- monoclinic C₄H₆O₄ (P2₁/c): r2SCAN+D3(BJ) lattice constant a 3.693 angstrom, lattice constant b 10.27 angstrom, c-axis length 6.845 angstrom, mass per unit volume 1.536 g/cm3, average nearest-neighbor distance ⟨dNN⟩ 1.153 angstrom, ∠(a, c) of the conventional cell 100.2 deg; vs lab value: a = 3.873, b = 11.875 Å (273 K, X-ray diffraction, on the paper's own axes)
- Ti3Nb4N7 (R-3m): r²SCAN lattice constant a 3.047 angstrom, c-axis length 53.41 angstrom, mass per unit volume 7.115 g/cm3, average nearest-neighbor distance ⟨dNN⟩ 2.162 angstrom, shortest Ti–neighbor distance in the first coordination shell 2.120 angstrom, maximum first-shell bond length around titanium 2.138 angstrom